r2SCAN+rVV10 run on RbCuTe (space group Pnma) finished: volume = 33.5 A^3/atom
r²SCAN run on LiMgCd (space group I4mm) finished: volume = 19.3 A^3/atom
r2SCAN+D4 run on LiAs (space group P3₂21) finished: volume = 17.9 A^3/atom; vs observed: LiAs (P21/c): volume = 18.01 Å³/atom (diffraction)
r²SCAN run on BaB₂O₄ (space group C2/c) finished: volume = 14.1 A^3/atom; vs observed: BaB2O4 (R3c): volume = 13.72 Å³/atom (298 K, diffraction)
r2SCAN+rVV10 run on Sr₂Y₄As₃ (space group P3̄m1) finished: volume = 32.4 A^3/atom
r2SCAN+D4 run on LiGa(CN)₄ (space group P4̄3m) finished: volume = 20.5 A^3/atom
r2SCAN+rVV10 run on BaAsS3 (space group P21/c) finished: volume = 27.2 A^3/atom
r²SCAN run on Rb3GaTe3 (space group P63/m) finished: volume = 49.9 A^3/atom
r²SCAN run on LaCoGe2 (space group Cmcm) finished: volume = 19.5 A^3/atom
r²SCAN run on Li₈TeO₆ (space group R3̄) finished: volume = 9.3 A^3/atom
r²SCAN run on KLaPd4 (space group F-43m) finished: volume = 19.8 A^3/atom
r2SCAN+D4 run on ZrCl₂ (space group P6₃/mmc) finished: volume = 21.9 A^3/atom; vs observed: ZrCl2 (R3m): volume = 21.33 Å³/atom (diffraction)
r²SCAN run on jacutingaite (HgPt₂Se₃) finished: volume = 21.5 A^3/atom; vs observed: HgPt2Se3 (C2/m): volume = 23.82 Å³/atom (diffraction)
r2SCAN+rVV10 run on SrCu₂O₂ (space group I4₁/amd) finished: volume = 14.3 A^3/atom
r²SCAN run on Ca₂Pd₂Au (space group Immm) finished: volume = 21.6 A^3/atom
r²SCAN run on BaSeO₄ (space group I4₁/a) finished: volume = 15.9 A^3/atom; vs observed: BaSeO4 (Pnma): volume = 15.63 Å³/atom (293 K, diffraction)
r²SCAN run on monteponite (CdO) finished: volume = 13.0 A^3/atom; vs observed: volume = 12.95 Å³/atom (diffraction)
r2SCAN+rVV10 run on Sr₂C₆P (space group P3̄m1) finished: volume = 15.1 A^3/atom
r²SCAN run on Hf₅Ga₃H (space group P6₃/mcm) finished: volume = 17.2 A^3/atom
r²SCAN run on Ca₂RhH₅ (space group I4mm) finished: volume = 11.6 A^3/atom
PBEsol run on Mg₃Hg₂In (space group Pmma) finished: volume = 21.0 A^3/atom
rev-vdW-DF2 run on NaSr₃F₆ (space group R3̄m) finished: volume = 18.9 A^3/atom
r2SCAN+rVV10 run on Pb₃GeTe₄ (space group R3m) finished: volume = 33.4 A^3/atom
r2SCAN+rVV10 run on CuP₄S₃Br (space group P1̄) finished: volume = 23.4 A^3/atom
LDA run on Ac₂PI (space group R3̄m) finished: volume = 32.3 A^3/atom
r2SCAN+rVV10 run on Li₂TiBr₆ (space group P3̄1m) finished: volume = 24.1 A^3/atom
r2SCAN+rVV10 run on Na₂Tl₂SiSe₄ (space group P2₁) finished: volume = 27.4 A^3/atom
r²SCAN run on NaPd₇H₂ (space group Fm3̄m) finished: volume = 12.7 A^3/atom
r²SCAN run on FeP₄ (space group C2/c) finished: volume = 14.5 A^3/atom; vs observed: FeP4 (C2221): volume = 14.13 Å³/atom (diffraction)
r2SCAN+U run on NiAlF6 (space group R-3) finished: volume = 10.9 A^3/atom
r²SCAN run on LaScS2 (space group R-3m) finished: volume = 21.4 A^3/atom
PBEsol run on CsPtPb (space group P2₁/m) finished: volume = 34.4 A^3/atom